First-principles data

According to DFT-r2SCAN, Ba2AlNbO6 in Fm-3m has a calculated Eg^dir of 3.391 eV.

According to DFT-PBEsol, ZrTiO4 in P21/c has a calculated Eg^dir of 2.184 eV. Experimentally, ZrTiO4 (alloy, Pbcn) has a band gap of 3.65 eV (diffuse reflectance at room temperature).

At the DFT-HSE06 level, H in I4/mmm shows a calculated Eg^dir of 11.24 eV. As measured, H2 (P63/mmc) has a band gap of 14.5 eV (vacuum-ultraviolet absorption).

At the GW (G0W0@PBE) level, ordered Cd0.5Zn0.5F2 in Cmmm shows a calculated Eg^dir of 6.146 eV.

According to GW (G0W0@PBE), cubic SrF2 has a calculated Eg^dir of 10.18 eV.

According to HSE06@PBE, AgAlMo2O8 in P2 (-4.5% biaxial strain in the (001) plane) has a calculated Eg^dir of 2.253 eV.

At the DFT-PBEsol level, Sn3GeO8 in C2/m shows a calculated Eg^dir of 0.851 eV.

According to HSE06@PBE, ordered In0.5GaAl0.5O3 in R3 (-2% uniaxial strain along [0001]) has a calculated Eg^dir of 4.197 eV.

According to DFT-PBE, an ultrathin sheet of BiInSb4Te9 has a calculated Eg^dir of 0.825 eV.

According to MS2, Ag3SBr in R3 has a calculated Eg^dir of 1.134 eV.

At the PBE0@PBE level, Pb2LaNbO6 in Pmm2 shows a calculated Eg^dir of 3.809 eV.

According to PBE0@PBE, an ultrathin sheet of Bi3AsSe6 (+2.4% uniaxial strain along a shortest lattice vector) has a calculated Eg^dir of 2.174 eV.

According to HSE06@PBE, an ultrathin sheet of CaSnO2 has a calculated Eg^dir of 2.749 eV.

According to DFT (LDA), Mg2ZnO3 in P-3m1 (+2.4% biaxial strain in the (0001) plane) has a calculated Eg^dir of 3.245 eV.

At the HSE06@PBE level, ordered Al0.75In0.25N in Cm (-1.5% uniaxial strain along [010]) shows a calculated Eg^dir of 3.433 eV.

At the DFT-PBE level, an ultrathin sheet of SnS2 shows a calculated Eg^dir of 1.885 eV.

According to HSE06@PBE, Tl6NbAsSe8 in P-43m (-3% biaxial strain in the (001) plane) has a calculated Eg^dir of 1.474 eV.

At the PBEsol+D3(BJ) level, RbO3Cl in R3m (+0.8% uniaxial strain along [1-100]) shows a calculated Eg^dir of 5.412 eV.

At the DFT-HSE06 level, ordered Hf0.25Ti0.75O2 in Cmmm (+2% uniaxial strain along [100]) shows a calculated Eg^dir of 3.581 eV.

According to DFT-PBEsol, InGa2P3 in P3m1 (+0.5% biaxial strain in the (0001) plane) has a calculated Eg^dir of 0.911 eV.

At the DFT-HSE06 level, Bi2O2Se in I4/mmm shows a calculated Eg^dir of 2.004 eV.

At the GW (G0W0@PBE) level, 1T-SnSe2 in P-3m1 (remark: doubtful: the step to a band edge, which was taken from another method's bands, may not hold here) shows a calculated Eg^dir of 0.937 eV. Experiment gives SnSe2 (P-3m1) a smallest direct gap of 1.62 eV (CdI2 type, single crystal, 300 K, forbidden direct transitions, optical absorption edge).

At the DFT-PBE level, chalcopyrite AgAlSe2 (-1.5% biaxial strain in the (100) plane) shows a calculated Eg^dir of 1.133 eV. As measured, unstrained AgAlSe2 (I-42d) has a band gap of 2.55 eV.

According to HSE06@PBE, 3R-MoS2 (at 2 GPa) has a calculated Eg^dir of 2.484 eV.